Simulation summary

PBE gives AlZrC2 (R-3m) an average DOS within approximately ±0.2 eV of the Fermi level of 0.586 states/eV per atom and a ⟨v_F⟩ of 4.349 10⁵ m/s.
SCC-DFTB (tight binding) gives face-centered cubic metallic silver (biaxial ε_∥ = +0.75%, (001) plane) a mean atomic volume of 19 A^3/atom. Measurements on unstrained Ag (Fm-3m) find a volume of 17.06 Å³/atom (diffraction).
PBEsol gives hexagonal-diamond germanium (No. 194) (P = 6 GPa) (remark: without LO-TO splitting) an ω_max(Γ) of 310 cm^-1. As measured, Ge (4-layer polytype, P63/mmc) at ambient pressure has a highest zone-centre phonon of 299 cm⁻¹ (powder, Raman).
PBE+rVV10L gives D022 NbAl3 (I4/mmm) (remark: doubtful) a Drude plasma energy ħω_p averaged over directions of 1.614 eV, an in-plane Drude plasma frequency of 1.554 eV, a bare c-axis plasma frequency ω_p,c of 1.728 eV and a ρλ product along [001] of 61.03 10⁻¹⁶ Ω m².
PET-OMAD-S (machine-learned potential) predicts that cubic HgBa (No. 221) has a bulk modulus of 27 GPa.
PBEsol gives cubic Au7Nb (No. 229) an elastic constant C11 of 172.8 GPa, an elastic constant C12 of 180.8 GPa, an elastic constant C44 of 35.52 GPa and a Γ-point frequency of the computational cell's topmost phonon branch of 171.0 cm^-1.
LDA predicts that K2MgZnF6 (Fm-3m) has a bulk modulus of 91 GPa.
PBEsol predicts that tetragonal rutile tin(IV) oxide (Pnnm before geometry optimization) has a formation enthalpy of -1.8 eV per atom. In the lab, it shows a formation enthalpy of -138.8 kcal/mol (rutile).
r²SCAN predicts that B2 rhodium aluminide (P = 4.5 GPa) has a mean atomic volume of 13 A^3/atom.
LDA predicts that Zr2CN (P-6m2) has an average DOS within approximately ±0.2 eV of the Fermi level of 0.228 states/eV per atom.
SevenNet-0 (machine-learned potential) predicts that rhombohedral AlBN2 (No. 160) (biaxial ε_∥ = -0.8%, (0001) plane) has a total energy per atom referenced to zero strain of 1.717 meV/atom and an average in-plane normal stress (+ tensile, − compressive) of -4.278 GPa.
PET-OMat-S (machine-learned potential) gives hexagonal silver aluminium oxide (No. 194) a mean atomic volume of 11 A^3/atom. When it is measured, the volume is 11.09 Å³/atom (diffraction).
PET-OMAD-S (machine-learned potential) gives rock-salt ScN (Fm-3m) (at 1.5 GPa) a bulk modulus of 198 GPa. Measurements on ScN (Fm-3m) find a bulk modulus of 221 GPa (powder, synchrotron XRD in a diamond anvil cell to 53.9 GPa).
LDA predicts that trigonal Al2Ni (No. 164) has a mean atomic volume of 13 A^3/atom.
PBEsol gives delafossite CuScO2 (No. 166) a calculated E_g (direct) of 2.208 eV. When CuScO2 (R-3m) is measured, the optical gap is 3.88 eV (3-layer polytype, powder, UV-vis absorption spectra).
WC gives rock-salt magnesium selenide a calculated energy band gap of 1.8 eV. In experiments on MgSe (zincblende, F-43m), the band gap is 4.0 eV.
MACE-MPA-0 (machine-learned potential) gives Rh (Fm-3m) a mean atomic volume of 14 A^3/atom. As measured, it has a volume of 13.75 Å³/atom (diffraction).
PW91 gives NaCl-type strontium monotelluride a calculated E_g (direct) of 2.480 eV. Experimentally, it has a smallest direct gap of 3.6 eV (optical spectroscopy).
HSE06@PBE predicts that rock-salt sodium fluoride (No. 225) has a calculated E_g (direct) of 8.512 eV. Experimentally, it has a band gap of 11.6 eV (NaCl structure).
PBE gives trigonal AlIn2N3 (No. 164) a formation enthalpy of 0.0 eV per atom.
PBE predicts that hexagonal tungsten monocarbide (No. 187) has a ρλ product along [001] of 29.63 10⁻¹⁶ Ω m².
PBEsol predicts that CsCl-type caesium iodide (No. 221) has a mean atomic volume of 46 A^3/atom. Experimentally, CsI (Pm-3m) has a volume of 47.62 Å³/atom (diffraction).
Tersoff (force field) gives Si3C (P-4m2) a mean atomic volume of 14 A^3/atom.
r²SCAN gives MoTiN2 (P-6m2) (on the lattice of HfTiN2) an average DOS within approximately ±0.2 eV of the Fermi level of 0.679 states/eV per atom, a ⟨v_F⟩ of 3.023 10⁵ m/s, a Drude plasma energy ħω_p averaged over directions of 4.177 eV, an in-plane Drude plasma frequency of 4.226 eV, a bare c-axis plasma frequency ω_p,c of 4.077 eV and a (ρλ)_avg over directions of 9.530 10⁻¹⁶ Ω m².
LDA (VWN) gives cubic trivanadium silicide an average DOS within approximately ±0.2 eV of the Fermi level of 1.531 states/eV per atom.
r²SCAN predicts that C15 CaPd2 (Fd-3m) (remark: doubtful) has an intrinsic resistivity at 300 K of 22 μΩ-cm.
LDA gives antifluorite dilithium telluride a directionally averaged hole effective mass (harmonic mean) of 0.450 m0.
LDA gives cubic BiLi2Na (No. 225) (lattice fixed to that of NaLi2Sb) a CBM effective mass of 0.25 m0.
r2SCANh predicts that CaBr2 (Fm-3m) has a calculated energy band gap of 5.0 eV.
PBE predicts that trigonal HfZr2CN2 (No. 164) has an average DOS within approximately ±0.2 eV of the Fermi level of 0.286 states/eV per atom.
PBEsol predicts that rock-salt columbium carbide (No. 225) has a mean atomic volume of 11 A^3/atom. Experimentally, NbC (Fm-3m) has a volume of 11.16 Å³/atom (diffraction).
PBEsol predicts that rhombohedral WSiC2 (No. 160) has an elastic Debye temperature θ_D of 540.2 K.